Simulation summary

brucite Mg(OH)2 [P-3m1, No. 164] by SCAN => B0 58 GPa [measured: bulk modulus 36.7 GPa (brucite (CdI2-type, trigonal), single crystal, 300 K, Brillouin spectroscopy)]
wurtzite CdS [P63mc, No. 186] by PBEsol => B0 61 GPa [measured: bulk modulus 62.7 GPa (greenockite, single crystal, 298 K, adiabatic)]
Er [P63/mmc, No. 194] by PBE+D3 => B0 46 GPa [measured: bulk modulus 41.1 GPa (measurement temperature between 1 and 300 K)]
Cr [Im-3m, No. 229] by optB88-vdW => B0 199 GPa [measured: bulk modulus 160 GPa (bcc)]
MnSiO3 [P21/c, No. 14] by revPBE => B0 113 GPa [measured: bulk modulus 102 GPa (clinopyroxene P21/c)]
Be [P63/mmc, No. 194] by vdW-DF-cx => B0 115 GPa [measured: bulk modulus 110 GPa (hcp, 298 K, annealed)]
D03 Fe3Si by PBEsol => B0 218 GPa
forsterite (Mg2SiO4) [Pnma] by HSEsol => B0 135 GPa [measured: bulk modulus 128 GPa (forsterite, adiabatic)]
monoclinic CuMnO2 by RPBE, Reuss's bound, as under hydrostatic pressure => B0 62 GPa [measured: bulk modulus 116 GPa (monoclinic distorted delafossite, powder, synchrotron XRD in diamond anvil cell)]
thenardite-type Cd2SiO4 by r2SCANh, Reuss's bound, as under hydrostatic pressure => B0 126 GPa [measured: bulk modulus 119.5 GPa (by diffraction, on a single crystal)]
δ3-MoN by r²SCAN => B0 358 GPa [measured: bulk modulus 360 GPa (polycrystal, ultrasonic velocities)]
tetragonal CsPb2Br5 by revPBE, Reuss's bound, as under hydrostatic pressure => B0 6 GPa [measured: bulk modulus 11.5 GPa (tetragonal layered, high-pressure diffraction)]